First-principles data

| Crystal | Symmetry | Case | Functional | Remark | Result | experiment |
|---|---|---|---|---|---|---|
| fluorite cadmium difluoride | - | - | LAK | doubtful: it includes the strain energy of another functional's geometry | heat of formation -2.71 eV/atom | formation enthalpy -164.9 kcal/mol (298 K) |
| PdNiGe (palladium nickel germanide) | P4/nmm | - | r²SCAN | - | N(E) within ~0.2 eV of EF 0.168 states/eV per atom | - |
| Ag6BiSbSe6 | R3 | - | GGA-PBE | - | volume 25.8 Å^3/atom | - |
| NbMoS4 (niobium molybdenum sulfide) | Pmma | tantalum replacing niobium, 1 in 4 | PBE+D3(BJ) | doubtful | N(E) within ~0.4 eV of EF 0.446 states/eV per atom | - |
| HfNbN2 (hafnium niobium nitride) | P-6m2 | tantalum replacing niobium, 25% Ta | GGA-PBE | - | N(E) within ~0.4 eV of EF 0.359 states/eV per atom | - |
| Hf2PtNiGe2 (hafnium platinum nickel germanide) | R3m | - | GGA-PBE | - | electron effective mass 0.81 m0 | - |
| TaWS2Se2 | P3m1 | As substituting for Se (next to 3 Ta), 12.5% As | r²SCAN+D3(BJ) | - | N(E) within ~0.4 eV of EF 0.340 states/eV per atom | - |
| Hf2NbN3 (hafnium niobium nitride) | P-3m1 | tantalum replacing niobium, 1 in 4 | GGA-PBE | - | length of lattice vector a 3.179 Å; lattice parameter c 7.791 Å; average of the 6 shortest interatomic distances from the doping site 2.215 Å; relative change in mean atomic volume -0.074 % | - |
| ordered Ge0.5Si0.5O2 | Pmn21 | - | optB88-vdW | - | calculated energy band gap 2.88 eV | - |
| Na2MgPb intermetallic | P63/mmc | - | WC | doubtful: it includes the strain energy of another functional's geometry | heat of formation -0.16 eV/atom | - |
| Sb6SSe4Te4 | Cm | neutral vacancy on the antimony sublattice (site 1 of 4), 30-atom cell, from the pure elements | r²SCAN+D4 | doubtful: it includes the strain energy of another functional's geometry | formation energy E_f 1.32 eV | - |
| In3GaN2As2 | Cmm2 | - | MACE-MPA-0 (machine-learned potential) | - | volume 20.4 Å^3/atom | - |
| Mo3Ag intermetallic | P2/m | neutral molybdenum-on-silver antisite defect, 24-atom cell | r²SCAN | - | average outward displacement of the defect's nearest neighbors -0.033 Å; displacement d_max of the most displaced host atom 0.126 Å | - |
| Ru3RhAl4 intermetallic | Im-3m | copper replacing rhodium, 1 in 4 | LDA | - | substitution energy E_sub 1.30 eV | - |
| chalcopyrite GaP0.5As0.5 (110) | - | 13.7 Å film | HSE06@PBE | - | calculated energy band gap 1.45 eV | bulk GaP0.5As0.5 (alloy, F-43m): band gap 2.0 eV (300 K) |
| Na6Cl5Br | P2/m | cadmium replacing sodium (site 1 of 4), 1 in 12 | GGA-PBE | - | total magnetic moment per cell 0.924 μB; highest spin moment of any atom 0.323 μB | - |